Computed values

[MS2] CeRh3 (Pm-3m): formation enthalpy = -0.6 eV atom⁻¹
[r²SCAN] NaCl-type thorium(IV) carbide: average volume per atom = 19 Å^3/atom
[HSE] Cu3Au-type ScPt3: magnetic moment per atom = 0.1 Bohr magnetons per atom
[revPBE+D3] CuSe3Br (Pmna): bulk modulus K = 30 GPa
[BLYP] tetragonal barium molybdate(VI) (remark: without LO-TO splitting): maximum zone-center phonon frequency (no LO-TO splitting) = 857 cm-1 [measured: highest zone-centre phonon = 892 cm⁻¹ (spontaneous Raman)]
[PBE+D3] spinel iron thiochromite (Fd-3m) (remark: D3 may have made this false): magnetic moment per atom = 0.3 Bohr magnetons per atom [measured: saturation moment per atom = 0.214 μB (spinel)]
[r²SCAN] LaAl (Cmcm): average volume per atom = 27 Å^3/atom
[GGA-PBEsol] Be3Mn4Si3O12S (P-43n): C33 = 161 GPa, C44 = 50.9 GPa, C66 = 50.9 GPa
[vdW-DF3-opt2] zinc-blende GaSb (F-43m) (remark: without LO-TO splitting): maximum zone-center phonon frequency (no LO-TO splitting) = 213 cm-1 [measured: highest zone-centre phonon = 226 cm⁻¹ (by Raman scattering, on a bulk sample)]
[revPBE] Na3Sn2ClF6 (R-3c): average volume per atom = 20 Å^3/atom
[vdW-DF2] 3C-carborundum: longitudinal sound velocity = 12.0 km/s, transverse speed of sound = 7.84 km/s, Debye temperature = 1149 K [measured: longitudinal speed of sound = 11.2 km/s (cubic), Debye temperature = 1200 K (3C, 300 K); SiC (phase not stated): transverse speed of sound = 7750 m/s, or 7.75 km/s (ceramic, ultrasonic pulse-echo)]
[r²SCAN] rock-salt ZrN (Fm-3m): G_iso = 157 GPa, isotropic modulus of elasticity E = 392 GPa, isotropic Poisson's ratio = 0.252, C11 = 555 GPa, C12 = 119 GPa, C13 = 119 GPa [measured: shear modulus = 157 GPa (cubic rocksalt), Young's modulus = 500 GPa (cubic), Poisson's ratio = 0.25, C11 = 471 GPa (295 K, neutron scattering), C12 = 88 GPa (295 K, neutron scattering)]
[BEEF-vdW] Nb5Si3 (pentaniobium trisilicide) (I4/mcm): length of lattice vector a = 6.599 Å, lattice constant c = 11.920 Å [measured: a = 10, c = 5.07 Å (β, W5Si3 type)]
[PBE0] CeVO4 (cerium(III) vanadate) (I4_1/amd): formation enthalpy = -3.2 eV atom⁻¹
[r2SCANh] Tl2CeP2S7 (P2_1/c): theoretical smallest direct band-gap energy E_g,dir = 2.74 eV
[revPBE+D3] α-tin(II) selenide (remark: of the electrons alone, at long wavelengths): refr. index = 4.98, Δn = 0.834 [measured: refractive index = 3.595 (long-wavelength limit, n infinity)]
[BEEF-vdW] fluorite-type strontium dichloride: bulk modulus K = 31 GPa [measured: bulk modulus = 34.3 GPa]
[vdW-DF3-opt2] MnBr2 (P-3m1): formation enthalpy = -0.8 eV atom⁻¹ [measured: formation enthalpy = -92 kcal/mol, or -1.33 eV/atom (298 K, from Mn(s) and liquid Br2, evaluated from literature data)]
[BEEF-vdW] orthorhombic europic fluoride: average volume per atom = 14 Å^3/atom [measured: volume = 12.74 Å³/atom (diffraction)]
[RPBE] olivine lithium ferrophosphate: average volume per atom = 11 Å^3/atom [measured: volume = 10.39 Å³/atom (293 K, diffraction)]
[r2SCAN+D3] RbBiGeS4 (P2_1/c): length of lattice vector a = 6.577 Å, b-axis lattice constant = 6.790 Å, lattice constant c = 17.807 Å, beta = 108.27 deg
[optB88-vdW] KEuGeS4 (P2_1): theoretical energy gap = 0.0 eV [measured: band gap = 1.71 eV (monoclinic)]
[r2SCANh] Ti4O7 (tetratitanium heptaoxide) (P-1): length of lattice vector a = 5.608 Å, b-axis lattice constant = 6.909 Å, lattice constant c = 7.114 Å, α = 64.04 deg, beta = 70.89 deg, unit cell angle ∠(a, b) = 74.75 deg [measured: a = 5.593 Å (X-ray diffraction, on the paper's own axes)]
[rVV10] K3Ta2AsS11 (Cc): average volume per atom = 25 Å^3/atom [measured: volume = 24.22 Å³/atom (100 K, diffraction)]
[PBE+U] spinel cobalt(II) chromite (Fd-3m): static dielectric constant ε_0 = 11
[rev-vdW-DF2] L21 Fe2MnSi: length of lattice vector a = 5.561 Å [measured: a = 5.664 Å (L2_1 full Heusler, 300 K, powder XRD)]
[GGA-PBE] MnPSe3 (manganese selenophosphate) (R-3): average volume per atom = 27 Å^3/atom
[G0W0@HSE06] beta-NaFeO2-type lithium indium disulfide, single point on the r2SCAN geometry: theoretical smallest direct band-gap energy E_g,dir = 4.11 eV [measured: band gap = 3.57 eV (orthorhombic, direct)]
[r2SCAN0] antiperovskite MgNi3C: average volume per atom = 11 Å^3/atom
[rev-vdW-DF2] inverse Heusler Fe2CoSi: length of lattice vector a = 5.573 Å [measured: a = 5.64 Å (polycrystal, 295 K, powder X-ray diffraction)]
[HSEsol] rock-salt YN (Fm-3m): length of lattice vector a = 4.850 Å [measured: a = 4.877 Å (NaCl type, 296 K)]
[r2SCANh] zinc-blende cadmium(II) telluride: formation enthalpy = -0.6 eV atom⁻¹ [measured: formation enthalpy = -0.477 eV/atom (298 K)]